Simulation summary

intermetallic Sr3Cu2AgZn3 (P-62c) by HSE06 (remark: doubtful: it includes the strain energy of another functional's geometry) → E_mix (ref. SrAgZn and SrCuZn, both P-62m) 0.761 meV atom⁻¹
B1 PbTe, Nb dopant on a Pb site, 1 in 16 by PBEsol (remark: doubtful: the moment doesn't fit the electron count, so bands are partly filled on this k-mesh) → total spin moment per cell 2.687 μ_B, highest spin moment of any atom 1.757 μ_B
intermetallic NbFe2In (Fm-3m), (110)-oriented surface, 4.3 Å film by r2SCAN → density of states within about 0.2 eV of the Fermi energy 1.012 states/eV per atom, spin polarization around the Fermi energy -8.88 %, highest spin moment of any atom 2.798 μ_B
Ga2SbS4 (I4/m), (100)-oriented surface, 14.4 Å film by r2SCAN → work function 5.72 eV
Pt2Au (I4/mmm), (110) surface, 9.9 Å film by BEEF-vdW → density of states within about 0.2 eV of the Fermi energy 1.333 states/eV per atom
intermetallic Y2RhGa3, (10-10) surface slab, about 14 Å thick (on the ordered crystal's own axes), with In for the outermost Ga by HSE06 → work function 3.31 eV
Mg3Se2Te (Cc), (010) surface, 6.5 Å film by PBEsol → valence band maximum below the vacuum level 5.86 eV
W8Ge2GaSi13 (Cm), middle pair by rev-vdW-DF2 → density of states within about 0.4 eV of the Fermi energy 0.204 states/eV per atom
niobium vanadium boride (Nb2V2B3) (C2/m) by PBEsol+DMFT → largest long-lived d-shell local moment in the paramagnetic state 0.145 μ_B, largest instantaneous d-shell moment m_inst 1.743 μ_B, ratio of the quasiparticle effective mass to the band mass 1.160
TiPt4Se5Te5 (P3m1), neutral vacant Te site (site 3 of 5), 45-atom cell by r2SCAN+D3(BJ) → average outward relaxation of the first-neighbor shell around the defect -0.088 Å, largest atomic shift in the host crystal 0.209 Å
Ca2Mn2O2SSe (P1), Fe dopant on a Mn site (9-fold site), 1 in 8 by DD-RSH-CAM → computed width of the largest electronic gap close to EF 3.635 eV, computed E_gap (HOMO-LUMO) 3.635 eV, total spin moment per cell 1 μ_B, highest spin moment of any atom 4.270 μ_B
Sr2SeBr2, isolated sheet by HSE03 (remark: doubtful: the step to a band edge, which was taken from another method's bands, may not hold here) → computed width of the largest electronic gap close to EF 4.064 eV, computed E_gap (HOMO-LUMO) 4.064 eV
intermetallic PdNi3Ga3Al (R3), neutral Ga-on-Pd antisite defect, 32-atom cell by PBEsol → density of states within about 0.4 eV of the Fermi energy 0.240 states/eV per atom
intermetallic Sc3CoAu2 (P4/mmm) by PET-OMat-S (machine-learned potential) → compression modulus 108 GPa
theta-TaN (P-6m2), Ba substituting for Ta, 1 in 18 by BEEF-vdW → density of states within about 0.4 eV of the Fermi energy 0.198 states/eV per atom
RbCdInI5Br (P1) by MACE-MPA-0+D3(BJ) (machine-learned potential) (remark: doubtful: it relaxed to a cell whose proportions differ from the given one's by over 8%) → atomic volume 40.4 Å³ per atom
strontium scandium bismuth oxide (Sr2ScBiO6) (P21/c), Ba dopant on a Sr site, 1 in 8 by HISS → computed width of the largest electronic gap close to EF 4.881 eV, computed E_gap (HOMO-LUMO) 4.881 eV
MnP-type PtGe (Pnma), (110) surface, 4.7 Å film by r2SCAN → density of states within about 0.2 eV of the Fermi energy 0.384 states/eV per atom
lanthanum tungsten nitride (La3W2N6) (I4/mmm), (101)-oriented surface, 3.9 Å film by rev-vdW-DF2 (remark: doubtful: it includes the strain energy of another functional's geometry) → surface energy σ 1.63 J/m2
rubidium sodium rhodium fluoride (Rb2NaRhF6) (Fm-3m) by r2SCAN+D3(BJ) → atomic volume 14.9 Å³ per atom; vs lab value: volume 15.31 Å³/atom (diffraction)
Y3Ir2RhZn3 (P-62m), Pd substituting for Ir, 16.7% Pd by r2SCAN → cell parameter a 7.117 Å, c lattice constant 3.887 Å, average of the 9 shortest interatomic distances from the doping site 2.886 Å, atomic volume change ΔΩ/Ω0 0.472 %
manganese platinum silicide (MnPt7Si2) (I4/mmm) by LDA (remark: not the ground state) → net magnetization 0.42 μ_B/atom
H4MnO2Br2 (C2/m), neutral vacant Br site, 36-atom cell by optB88-vdW (remark: not the ground state) → total spin moment per cell 19 μ_B, highest spin moment of any atom 4.380 μ_B
intermetallic Y3ZnAl2 (P-3m1) by MACE-MPA-0 (machine-learned potential) → ΔEf -0.41 eV per atom
Cs2MnF2Cl4 (I4/mmm), neutral H interstitial, 36-atom cell by r2SCAN → largest atomic shift in the host crystal 0.025 Å
intermetallic Ba3Sr3Mg2 (Immm) by HISS → computed Eg 0.00 eV
intermetallic Co5PtAl8 (P2/m) by PET-OMat-S (machine-learned potential) → isotropic shear modulus μ (Hill approximation) 82.52 GPa, VRH-averaged elastic modulus E 208.0 GPa, max. Γ phonon freq. (computed cell) 387.1 1/cm, ν (Hill average) 0.260, polycrystalline longitudinal elastic wave velocity vl 6.386 km s⁻¹, aggregate shear-wave velocity VS 3.636 km s⁻¹
intermetallic ZrPtZn2 (F-43m), (110)-oriented surface, 6.7 Å film by r2SCAN → density of states within about 0.2 eV of the Fermi energy 0.712 states/eV per atom
GaB2P2Sb (P3m1), (11-20)-oriented surface, 3.6 Å film by r2SCAN → electron affinity χ 3.98 eV
Nb5B2As (Fmmm), neutral B vacancy, 32-atom cell by r2SCAN+SOC → density of states within about 0.4 eV of the Fermi energy 0.376 states/eV per atom
gold copper germanide (Au8CuGe2) (C2/m), (010)-oriented surface, 10.6 Å film by HISS (remark: doubtful: it includes the strain energy of another functional's geometry) → surface energy σ 0.87 J/m2
Sr2FeO3Br (P4/nmm), isolated sheet, 2 layers by rev-vdW-DF2 → net magnetization 0.60 μ_B/atom